Computed values

1. Li3N2H3 (Pm): r2SCAN+rVV10 E_form -0.57 eV/atom
2. TlLiSe (Pnma): HSE06 E_form -0.84 eV/atom
3. CoMoN2 (P63/mmc): r2SCAN E_form -0.35 eV/atom
4. HfHgCl4 (C2/c): optB86b-vdW E_form -1.64 eV/atom
5. Zn7MoLi2 (Cmmm): r2SCAN E_form -0.10 eV/atom
6. Mg2H2Te (P-3m1): HSE06 E_form -0.37 eV/atom
7. Bi2SeI (R-3m): rev-vdW-DF2 E_form -0.30 eV/atom
8. AuAgBa (P-6m2): r2SCAN E_form -0.58 eV/atom
9. YRh (Pnma): r2SCAN E_form -0.80 eV/atom; vs measured: YRh (Pm-3m): formation enthalpy = -152 kJ/mol
10. Sb2O2ClF (Cm): HSE06+D3 E_form -1.46 eV/atom
11. TiNb2C (I4/mmm): PBE E_form -0.23 eV/atom
12. monoclinic YLiO2 (P2_1/c): HSE06 E_form -3.03 eV/atom
13. AlGaZnSe4 (I-4): r2SCAN+rVV10 E_form -0.87 eV/atom
14. CePbBa2O6 (R-3): r2SCAN+rVV10 E_form -2.76 eV/atom
15. Ru3ScSi2 (P6/mmm): r2SCAN+rVV10 E_form -0.56 eV/atom
16. HgRuCsAs (Pmmn): r2SCAN E_form -0.40 eV/atom
17. YBi3O4S2 (Pm): r2SCAN E_form -1.64 eV/atom
18. BeLiGe (P-6m2): PBEsol E_form -0.10 eV/atom
19. ThCuSi (P63/mmc): r2SCAN+rVV10 E_form -0.68 eV/atom
20. Ti2CrTe4 (C2/m): r2SCAN+rVV10 E_form -0.75 eV/atom
21. LaRa2I4Br3 (P2_1): r2SCAN+rVV10 E_form -2.08 eV/atom
22. PbGeO3 (R-3): rev-vdW-DF2 E_form -1.58 eV/atom
23. Sc2Ag3YS6 (P-31m): r2SCAN+rVV10 E_form -1.46 eV/atom
24. BaNa4Sb2 (R-3m): r2SCAN+rVV10 E_form -0.76 eV/atom